First-principles data

| compound | symmetry | system | theory | mean atomic volume [Å^3/atom] | measured |
|---|---|---|---|---|---|
| tetragonal Al4Ga2P3Sb3 | P-4m2, tetragonal | -1.2% biaxial strain parallel to (001) | HSE06 | 24.2 | - |
| tetragonal H5InK2 | P4/mmm, tetragonal | - | PBEsol | 17.2 | - |
| tetragonal CClN | I4mm, tetragonal | P = 4.5 GPa | rVV10 | 17.4 | CClN (Pmmn) at ambient pressure: volume = 21.63 Å³/atom (diffraction) |
| monoclinic Mo2Se6V | C2/m, monoclinic | - | rev-vdW-DF2 | 20.7 | - |
| hexagonal Li3Sb | P63/mmc | +1.2% biaxial strain in the (0001) plane | PBEsol | 19.7 | unstrained Li3Sb (P63/mmc): volume = 19.88 Å³/atom (diffraction) |
| orthorhombic Ga4Sb2SnTe | Fmm2, orthorhombic | +2.4% biaxial strain parallel to (001) | PBEsol | 29.8 | - |
| monoclinic Cl5HSi2 | P2_1/c, monoclinic | - | rVV10 | 25.4 | - |
| tetragonal BaIrPb | P4/nmm, tetragonal | - | r2SCAN | 29.6 | - |
| tetragonal AgAuGa2Se4 | I-4, tetragonal | under uniaxial strain of +0.75% in the [100] direction | SG4 | 24.2 | - |
| trigonal Hg2PbSeTe2 | P3m1, trigonal | P = 2 GPa | PBEsol | 34.1 | - |
| C5H10N2Te2 | C2/c | at 2 GPa | rVV10 | 9.7 | - |
| trigonal CMo3N5Ti3 | P3m1, trigonal | - | r2SCAN | 9.9 | - |
| wurtz-stannite Cu2MgS4Si | - | +1% biaxial strain parallel to (001) | r2SCAN | 18.8 | unstrained Cu2MgS4Si (Pmn21): volume = 18.83 Å³/atom (293 K, diffraction) |
| orthorhombic MoNbS8Ti2 | Pmm2, orthorhombic | under uniaxial strain of -2% in the [100] direction | rev-vdW-DF2 | 18.5 | - |
| trigonal Co9FePt2 | P3m1, trigonal | - | MACE-MPA-0 (machine-learned potential) | 12.1 | - |
| NbRuFeIn | F-43m | -1.5% biaxial strain in the (001) plane | MACE-MPA-0 (machine-learned potential) | 15.4 | - |
| rhombohedral F6NiRb | R-3m, rhombohedral | - | SevenNet-l3i5 (machine-learned potential) | 15.7 | - |
| D019 Fe3Sn | P63/mmc | - | SevenNet-0 (machine-learned potential) | 13.9 | volume = 13.98 Å³/atom (diffraction) |
| tetragonal Na2NbO4Tl | I-42m, tetragonal | +2% biaxial strain parallel to (110) | r2SCAN | 16.7 | - |
| tetragonal carbon dioxide (CO2) | P4_2/mnm, tetragonal | - | r2SCAN+D3(BJ)-ATM | 14.1 | CO2 (Pa-3): volume = 14.82 Å³/atom (150 K, diffraction) |
| tetragonal Ag2BaCuF8 | I-4, tetragonal | P = 10 GPa | MACE-MPA-0 (machine-learned potential) | 13.0 | - |
| tetragonal Ag2GeHgS4 | I-42m, tetragonal | - | SCAN | 22.9 | - |
| orthorhombic AlCo3Ti2 | Cmmm, orthorhombic | - | r2SCAN | 12.7 | - |
| hexagonal HI2Lu | P6_3/mmc, hexagonal | - | PET-OMat-S+D3(BJ) (machine-learned potential) | 24.6 | - |
| zircon-type bismuth vanadium tetraoxide | - | -1.2% biaxial strain parallel to (001) | PET-OMat-S (machine-learned potential) | 14.6 | unstrained BiVO4 (I41/amd): volume = 14.63 Å³/atom (diffraction) |
| NiAl2Cu3 | Pmmm | - | HSEsol | 11.9 | - |
| rhombohedral Cu3NiPdSc | R3m, rhombohedral | +1% biaxial strain parallel to (0001) | PET-OMat-S (machine-learned potential) | 13.7 | - |
| monoclinic C3H5ClN2O | P2_1/c, monoclinic | - | r2SCAN+rVV10 | 10.1 | volume = 10.48 Å³/atom (173 K, diffraction) |
| monoclinic Cd5S3Te3Zn | Cm, monoclinic | - | MACE-MPA-0 (machine-learned potential) | 29.9 | - |
| Cd3Mg3S2Se4 | P3m1 | -1% uniaxial strain along [11-20] | PET-OMAD-S (machine-learned potential) | 25.9 | - |
| monoclinic Co2Fe4Ti7 | C2/m, monoclinic | P = 12 GPa | PBEsol | 12.3 | - |
| orthorhombic C6H13ClN2 | Cmc2_1, orthorhombic | - | rVV10 | 8.1 | volume = 8.37 Å³/atom (120 K, diffraction) |